With r2SCAN meta-GGA, we obtain for monoclinic Ba8RhPtAg2 (space group P2/m) a nearest neighbours (Ba–Rh) of 3.03 Å, a nearest neighbours (Ba–Pt) of 3.12 Å and a nearest neighbours (Ba–Ag) of 3.34 Å.

With r2SCAN+U shifted to the HSE06 gap, we obtain for rhombohedral MgNiCo3O8 (space group R-3m) a refractive index at 589 nm (across c) of 3.98 and a refractive index at 589 nm (along c) of 2.47.

With r2SCAN meta-GGA, we obtain for Ag7SeS2F2 (space group Imm2) an interband ε2 (0.5 eV) of 13, an interband ε2 (0.75 eV) of 8.5, an interband ε2 (1 eV) of 3.6, an interband ε2 (1.25 eV) of 1.8, an interband ε2 (1.5 eV) of 2.1 and an interband ε2 (2 eV) of 2.1.

With r2SCAN+rVV10, we obtain for cubic La3FeSb (space group Pm-3m) a states at Fermi level with spin-orbit coupling of 0.71 per eV per atom.

With r2SCAN meta-GGA, we obtain for monoclinic Sr2ZnAl (space group P2_1/m) a states at the Fermi level of 0.54 per eV per atom.

Calculations on orthorhombic Ti3V13 (space group Amm2) with r2SCAN meta-GGA yield a states at the Fermi level of 1.18 per eV per atom.

Calculations on 119Sn Mössbauer spectroscopy of hexagonal YCo6Sn6 (space group P6/mmm) with r2SCAN meta-GGA yield a mean isomer shift against CaSnO3 or SnO2 of 1.71 mm/s.

With HSE06 hybrid DFT, we obtain for tetragonal Ru2TiGe (space group P4/mmm) a computed band gap of 0.00 eV.

With r2SCAN+rVV10, we obtain for cubic Y3BBi (space group Pm-3m) an interband ε2 (0.5 eV) of 14, an interband ε2 (0.75 eV) of 15, an interband ε2 (1 eV) of 18, an interband ε2 (1.25 eV) of 19, an interband ε2 (1.5 eV) of 17 and an interband ε2 (2 eV) of 14.

With r2SCAN+rVV10, we obtain for AgBi2O3F (space group P21/m) an elastic constant (C46) of -4.6 GPa.

With r2SCAN meta-GGA, we obtain for monoclinic La8RuAl2 (space group C2/m) a width of hyperbolic range of 0.00 eV and a mean interband ε2 from 800 to 2500 nm of 47.

Calculations on Zr4SiTe2 (space group I4/mcm) with r2SCAN meta-GGA yield a field gradient Vzz (Te) of -11.8 ×10²¹ V/m² and a field gradient's asymmetry (Te) of 0.13.

With r2SCAN meta-GGA, we obtain for orthorhombic CrCoB (space group Pnma) a resistivity times mean free path along worst axis of 35.6 ×10⁻¹⁶ Ω m².

Calculations on tetragonal NiCoGaO4 (space group P4_122) with r2SCAN+U yield an electrons per atom (filled shells, Ga 4p) of 0.7, a band centre from the valence band top (filled shells, Ga 4p) of -4.62 eV, an electrons per atom (filled shells, O 2p) of 5.0 and a band centre from the valence band top (filled shells, O 2p) of -3.62 eV.

Calculations on CdAs2 (space group Pna21) with r2SCAN+rVV10 yield an energy of formation of -0.11 eV/atom. Measurements on CdAs2 (I4122) find a formation enthalpy of -23.4 kJ/mol (by electromotive force measurements).

Calculations on tetragonal PmZnSbO (space group P4/nmm) with r2SCAN shifted to the HSE06 gap (remark: 4f levels left out) yield a computed onset above band gap of 1.66 eV, an onset of direct absorption at 10 per μm of 2.74 eV, a direct absorption at 589 nm of 0.25 per μm and an efficiency of an ideal solar cell 0.5 μm thick by direct absorption of 4.7 %.

Calculations on monoclinic Sr4Ca (space group C2/m) with r2SCAN meta-GGA yield an elastic constant (C44) of 8.6 GPa, an elastic constant (C55) of 5.6 GPa, an elastic constant (C66) of 3.7 GPa, an elastic constant (C15) of 1.3 GPa, an elastic constant (C25) of 2.9 GPa and an elastic constant (C35) of -3.5 GPa.

Calculations on rhombohedral PdAlO2 (space group R-3m) with r2SCAN meta-GGA yield a plasma frequency of 4.04 eV, a rms Fermi velocity of 7.69 ×10⁵ m/s, a resistivity times mean free path of 23.2 ×10⁻¹⁶ Ω m², a lowest plasma frequency of 1.08 eV, a highest plasma frequency of 4.88 eV and a resistivity times mean free path along best axis of 15.9 ×10⁻¹⁶ Ω m².

Calculations on monoclinic Na3PdO4 (space group P2/c) with HSE06 hybrid DFT yield a sizes of the largest moments within atomic spheres (Pd) of 0.28 μB and a sizes of the largest moments within atomic spheres (O) of 0.28 μB.

Calculations on rhombohedral Ba3MnUS6 (space group R-3c) with r2SCAN+rVV10 yield a net moment of 0.00 μB/atom.

With r2SCAN meta-GGA, we obtain for orthorhombic SrCa (space group Pmma) an absorption of a small sphere in water (400 to 700 nm) of 59 μm²/μm³ and an absorption of a small sphere in water (700 to 1350 nm) of 8.3 μm²/μm³.

Calculations on C10H8CuN2O6V2 (space group P-1) with r2SCAN+rVV10 shifted to the HSE06 gap yield an onset of direct absorption at 1 per μm of 3.49 eV, a computed onset above band gap of 0.10 eV, an onset of direct absorption at 10 per μm of 5.00 eV, a direct absorption at 589 nm of 0.00 per μm and an efficiency of an ideal solar cell 0.5 μm thick by direct absorption of 0.5 %.

Calculations on hexagonal Ta7Ir6B8 (space group P6/m) with r2SCAN meta-GGA yield a states at the Fermi level of 0.34 per eV per atom.

With r2SCAN meta-GGA, we obtain for hexagonal TaZn2 (space group P6_3/mmc) a volume of 14.6 Å³/atom.

With r2SCAN meta-GGA, we obtain for triclinic Ag2Mo2O7 a distance to the next valence band of 0.03 eV.

Calculations on trigonal KCdZn2(BO3)2F (space group P-31c) with r2SCAN + SOC yield a r2SCAN gap with the coupling of 3.39 eV.

With r2SCAN+rVV10, we obtain for HgZn2Se3 (space group Cc) a distance to the next valence band of 0.00 eV.

Calculations on tetragonal HfTiBi4 (space group I422) with r2SCAN+rVV10 yield an elastic constant (C11) of 155 GPa, an elastic constant (C12) of 37.8 GPa, an elastic constant (C13) of 57.9 GPa, an elastic constant (C33) of 130 GPa, an elastic constant (C44) of 25.8 GPa and an elastic constant (C66) of 48.3 GPa.

Calculations on chalcocyanite (CuSO4) with r2SCAN meta-GGA yield a gap slope with pressure of -19.0 meV/GPa, a computed gap slope with log volume of 1.25 eV, a computed least direct gap slope with log volume of 0.68 eV, a log moment slope with log volume of -0.11 and a hydrostatic bulk modulus of 65.7 GPa.

Calculations on trigonal Mg2Rh3Sb (space group P-3m1) with r2SCAN meta-GGA yield a unscreened plasma energy of free electrons of 4.04 eV, a least unscreened plasma energy over polarisations of 3.95 eV, a lowest plasmon of 18.07 eV, a sunlight absorbed by an opaque piece of 47 %, a daylight through a 10 nm film of 26 % and a width of hyperbolic range of 0.00 eV.

With r2SCAN+rVV10, we obtain for Tl5Ca3Cl12 (space group P-62m) a states at the Fermi level per eV per atom of its element (Tl 6s) of 0.43, a states at the Fermi level per eV per atom of its element (Tl 6p) of 0.018, a states at the Fermi level per eV per atom of its element (Ca 3d) of 0.028 and a states at the Fermi level per eV per atom of its element (Cl 3p) of 0.24.

Calculations on A15 Ta with r2SCAN meta-GGA yield a computed band gap of 0.00 eV. Measurements on Ta (Im-3m) find a band gap of 0 eV (a metal, no gap).